DFT results

According to r2SCAN, In₄NPAs₂ (R3m) has a ΔHf of -0.15 eV atom⁻¹. At the BLYP level, TaNb₃C₂N₂ (Pmm2) (+1% equibiaxial strain in (001)) shows a density of states within about 0.2 eV of the Fermi energy of 0.597 states/eV per atom, a strain energy Es of 4.568 meV/atom and a half-trace of the in-plane stress tensor (compression negative) of 6.063 GPa. At the HSE06 level, the copper manganese oxide CuMnO₂ (P1̄) (external pressure of 10 GPa) shows a calculated E_gap of 2.10 eV. According to PBE, the Sc-Cd-Ag compound ScCd₃Ag₄ (Im3̄m) (with the lattice vectors of Mg₃ScAg₄) has a total DOS at the Fermi energy of 0.497 states/eV per atom. At the LDA level, GeSc₂TiO₆ (R3) (+2% equibiaxial strain in (0001)) (remark: doubtful) shows an effective mass of electrons of 2.50 m_0. According to PBE, the cadmium tin fluoride CdSnF₆ (R3̄) (remark: without LO-TO splitting) has a highest optical phonon frequency at Γ of 570 cm^-1. According to PBEsol, PtCuAsS₂ (Cmc2₁) (uniaxial [010] strain of +1.2%) has a strain energy Es of 0.974 meV/atom and a uniaxial tensile stress (negative in compression) of 1.461 GPa. At the PBE level, Fe2Co3Ni3 (P-4m2) (-3% biaxial strain in the (001) plane) shows a density of states within about 0.2 eV of the Fermi energy of 0.856 states/eV per atom, a spin polarisation near the Fermi level of -59.14 %, a largest local spin magnetic moment μ_spin of 2.727 μ_B, a strain energy Es of 17.50 meV/atom and a half-trace of the in-plane stress tensor (compression negative) of -8.609 GPa. At the PBE level, TaPt2Se4Te2 (C2/m) (on the lattice of VPt2Se4Te2) shows a density of states within about 0.2 eV of the Fermi energy of 0.680 states/eV per atom. At the r2SCAN level, an atomically thin sheet of manganese fluoride MnF₂ shows a total magnetic moment per atom of 1.67 μ_B/atom. At the PBE level, the hafnium zinc silicide Hf₄ZnSi (I422) (uniaxial [110] strain of +2%) shows a density of states within about 0.2 eV of the Fermi energy of 1.024 states/eV per atom, a strain energy Es of 3.470 meV/atom and a uniaxial tensile stress (negative in compression) of 2.928 GPa. According to PBEsol, the hafnium zirconium selenide HfZrSe₄ (Pc) has a ΔHf of -1.25 eV atom⁻¹. At the HSE06 level, the cesium potassium manganese hydride CsKMnH₆ (F4̄3m) (remark: doubtful: the step to a band edge, which was taken from another method's bands, may not hold here) shows a calculated E_gap of 4.44 eV. According to PBEsol, ScZnInO4 (R3m) (+2.25% biaxial strain in the (11-20) plane) has a calculated minimum vertical band gap of 1.619 eV. At the r2SCAN+D3(BJ) level, trigonal Se (P3₁21) (uniaxial [112̄0] strain of -1%) shows a strain energy Es of 0.129 meV/atom and a uniaxial tensile stress (negative in compression) of -0.115 GPa. According to PBE, the Co-Fe-Al compound Co₂FeAl (Fm3̄m) (+1.5% uniaxial deformation along [001], cell otherwise fixed) has an average nearest-neighbor distance of 2.485 Å, a shortest Co–X distance (X in the first shell) of 2.485 Å and a distance from cobalt to the furthest atom in its first coordination sphere of 2.485 Å. At the PBE+D3(BJ) level, CuAlCl4 (P-42c) (+0.5% uniaxial strain along [001]) shows a volume per atom of 23.7 Å^3/atom. Measurements on unstrained CuAlCl4 (Pna21) find a volume of 25.06 Å³/atom (293 K, diffraction). At the PBEsol level, B20 NiSi shows a cell length a of 4.469 Å, a crystal density of 6.457 g/cm3 and an average nearest-neighbor distance of 2.342 Å. When NiSi (Pnma) is measured, the density is 5.92 g/cm³. According to HSEsol, In₆P₄SbAs (C2) has a calculated E_gap of 0.60 eV. At the vdW-DF-cx level, the lead tin niobium oxide Pb₂SnNb₃O₉ (P3̄m1) shows a density of states within about 0.4 eV of the Fermi energy of 0.352 states/eV per atom. According to PET-OMat-S+D3(BJ) (machine-learned potential), the indium arsenide InAs (P6₃mc) (with the lattice vectors of InSb) has an elastic constant C44 of 19.38 GPa, a Poisson's ratio (Voigt–Reuss–Hill average) of 0.059, a polycrystalline longitudinal sound velocity of 3.200 km s⁻¹, an aggregate shear-wave velocity VS of 2.191 km s⁻¹ and an elastic-constant Debye temperature TD of 216.9 K. Measurements on unstrained InAs (F-43m) find a Poisson's ratio of 0.3, a longitudinal speed of sound of 4.2 km/s and a transverse speed of sound of 2.35 km/s. Measurements on unstrained InAs (sphalerite, F-43m) find a Debye temperature of 249 K (0 K). At the MACE-MPA-0 (machine-learned potential) level, the tantalum niobium carbide Ta₂Nb₃C₅ (C2/m) (remark: without LO-TO splitting) shows a highest optical phonon frequency at Γ of 649 cm^-1. At the TPSS level, the tantalum niobium molybdenum carbide Ta₂NbMoC₄ (C2/m) (-0.75% equibiaxial strain in (100)) shows a density of states within about 0.2 eV of the Fermi energy of 0.317 states/eV per atom. At the rVV10 level, an atomically thin sheet of Bi₂Ga₂As₃Br₃ shows a calculated E_gap of 0.76 eV. At the PBEsol level, Ru₄SiGe₃ (R3) shows a bulk modulus of 203 GPa. At the PBE+U level, the strontium scandium cobalt oxide Sr₄Sc₂Co₂O₉ (Fmmm) shows a largest local spin magnetic moment μ_spin of 2.520 μ_B. According to PBEsol, CoCu3 (Pmmm) (+2% biaxial strain in the (001) plane) has a total magnetic moment per atom of 0.38 μ_B/atom. According to PBE+D3(BJ), the vanadium tin selenide VSnSe₄ (P3̄m1) (uniaxial [112̄0] strain of +0.75%) has a volume per atom of 22.4 Å^3/atom. At the PBE level, the Lu-Y-Co compound LuYCo₄ (F4̄3m) (spin-polarized, FM) shows a density of states within about 0.2 eV of the Fermi energy of 1.107 states/eV per atom, a spin polarisation near the Fermi level of -66.21 % and a largest local spin magnetic moment μ_spin of 1.118 μ_B. At the HSE06@PBE level, 4H-ZnS (P6₃mc) shows a calculated E_gap of 3.45 eV. In the lab, ZnS (P63mc) shows a band gap of 3.85 eV (4H). According to PBE0@PBE, CdZnSeTe (R3m) has a calculated E_gap of 2.25 eV. At the PBEsol level, the rubidium niobium sulfide RbNbS₃ (Amm2) shows a volume per atom of 23.6 Å^3/atom.